Calculated properties

At the LDA level, LiSbZr$_2$O$_6$ in No. 12 (remark: doubtful) shows a directional harmonic mean hole mass ⟨1/m$_h$*⟩⁻¹ of 2.609 mₑ.
According to LDA, Ru$_2$CoNiSi$_8$ in No. 10 has a computed electronic band gap of 0.00 eV.
According to LDA, Ti$_2$HgC$_2$ in No. 99 has a formation enthalpy of 0.04 eV/atom.
According to PET-MAD-S 1.6+D3(BJ) (machine-learned potential), Ti$_3$Pt$_3$Ge$_2$Si in No. 21 has a bulk modulus of 170 GPa.
According to HSE, ZrSi3O8 in Pm has a computed electronic band gap of 5.79 eV.
At the rev-vdW-DF2 level, AuTlAsCl in No. 156 (pressurized to 3 GPa) shows an atomic volume of 27.7 A^3/atom.
At the GGA-PBE level, WRe3 in P4/mmm shows an elastic tensor component C$_{33}$ of 455.1 GPa, an elastic tensor component C$_{44}$ of 183.1 GPa, a Hill-averaged Poisson ratio of 0.338, an aggregate compressional wave velocity V$_P$ of 5.065 km/s, an isotropic aggregate V$_S$ of 2.508 km/s and a Debye characteristic temperature from elastic data of 338.6 K. Experimentally, WRe3 (α-Mn type, I-43m) has a Debye temperature of 348 K (calorimetric).
At the GGA-PBEsol level, rutile iron(II) fluoride (biaxially strained by -1% in the (001) plane) shows a maximum site-projected spin moment of 3.440 Bohr magnetons. Experimentally, unstrained FeF2 (P42/mnm) has an ordered moment of 4 μB (for Fe, 23 K).
At the GGA-PBE level, scheelite-type potassium pertechnetate in No. 88 (pressurized to 3 GPa) (remark: without LO-TO splitting) shows a highest optical phonon frequency at Γ of 927 cm⁻¹.
According to GGA-PBEsol, Ba$_2$TiRuO$_6$ in No. 225 (starting from the I4/m structure) (remark: doubtful: it includes the strain energy of another functional's geometry) has an energy relative to the Fm$\bar{3}$m phase of -0.01 meV/atom.
According to GGA-PBEsol, CaMnPBr in P4/mmm (remark: not the ground state) has a formation enthalpy of -0.63 eV/atom.
According to PBE+D3(BJ), WNbS4 in P-6m2 has a formation enthalpy of -1.06 eV/atom.
At the LAK level, In$_2$Al$_3$As$_5$ in No. 160 (biaxially strained by +2% in the (0001) plane) shows an electron effective mass of 0.08 mₑ.
At the GGA-PBEsol level, Ge5SiN8 in Pm (-3.6% biaxial strain in the (001) plane, other dimensions held) shows a strain energy E$_s$ of 48.28 meV/atom and a mean in-plane stress σ$_∥$ (positive = tensile) of -18.85 GPa.
According to SevenNet-l3i5 (machine-learned potential), TiTaNbC$_3$ in No. 6 has an atomic volume of 11.0 A^3/atom.
According to GGA-PBEsol, Nb$_2$MoO$_6$ in No. 136 ([001] axis strained uniaxially by -0.75%) has an atomic volume of 11.3 A^3/atom.
According to GGA-PBEsol, Hf$_2$WTiO$_8$ in No. 6 has a density of states within about 0.4 eV of the Fermi energy of 0.354 states/eV per atom, a spin polarization ratio near the Fermi energy of 25.83 % and a maximum site-projected spin moment of 0.350 Bohr magnetons.
According to PET-OMAD-S (machine-learned potential), Ga$_2$NAs in No. 115 has a bulk modulus of 104 GPa.
At the SCAN level, AlBN2 in P-6m2 shows a computed minimum direct energy gap of 2.769 eV.
According to mBJ, AgScO$_2$ in No. 166 (fixed KScO$_2$ cell) has a computed electronic band gap of 2.71 eV. Measurements on unstrained AgScO2 (R-3m) find an optical gap of 3.8 eV (powder, diffuse reflectance).
At the PBE+D3(BJ) level, SnReSe$_4$ in No. 187 shows a density of states within about 0.2 eV of the Fermi energy of 0.533 states/eV per atom.
At the PBE0 level, W$_3$MoSe$_6$Te$_2$ in No. 25 shows a computed minimum direct energy gap of 2.118 eV.
According to GGA-PBE, WNb$_2$ in No. 164 (biaxially strained by +1% in the (0001) plane) has a wavenumber of the lowest-lying optical phonon at the Brillouin zone centre (negative if imaginary) of 138.0 cm⁻¹.
At the MACE-MPA-0 (machine-learned potential) level, theta-alumina in No. 12 shows an energy relative to the R$\bar{3}$c phase of 9.42 meV/atom.
According to GGA-PBEsol, Ca3GaN3 in P4/mmm has a D$_{calc}$ of 3.489 g/cc, an average distance from each atom to its closest neighbor of 2.097 angstrom, an a-axis lattice constant of 3.520 angstrom, a lattice parameter c of 8.912 angstrom and an average distance from the Ga site to its 2 nearest neighbors of 1.779 angstrom.
According to GGA-PBE, MoRu in P-6m2 (+1.6% biaxial strain in the (0001) plane) has an atomic volume of 15.1 A^3/atom.
At the GGA-PBEsol level, AlP in P63mc (on the lattice of AlAs) shows an average distance from each atom to its closest neighbor of 2.456 angstrom and an average distance from the P site to its 4 nearest neighbors of 2.459 angstrom.
At the r²SCAN level, ZrNbN$_2$ in No. 123 (remark: doubtful: it includes the strain energy of another functional's geometry) shows a formation enthalpy of -1.49 eV/atom.
At the PBE+D3(BJ) level, MgPbO$_2$ in No. 99 shows a D$_{calc}$ of 6.522 g/cc, an average distance from each atom to its closest neighbor of 2.105 angstrom, an a-axis lattice constant of 3.998 angstrom, a lattice parameter c of 4.198 angstrom and an average distance from the Pb site to its 4 nearest neighbors of 2.351 angstrom.
At the GGA-PBE level, Cr$_{10}$BSi$_6$ in No. 162 shows a magnetization M of 0.35 μB/atom.
According to GFN1-xTB (tight binding), Ge$_3$Si in No. 115 has an elastic tensor component C$_{44}$ of 43.83 GPa, a Hill-averaged Poisson ratio of 0.286, a Vickers hardness H$_V$ from an empirical formula of 5.473 GPa, an aggregate compressional wave velocity V$_P$ of 5.298 km/s, an isotropic aggregate V$_S$ of 2.902 km/s and a Debye characteristic temperature from elastic data of 335.3 K.
At the PBE+D3(BJ) level, Al$_4$Te$_2$SeS in No. 156 ([1$\bar{1}$00] axis strained uniaxially by -1%) shows an atomic volume of 26.3 A^3/atom.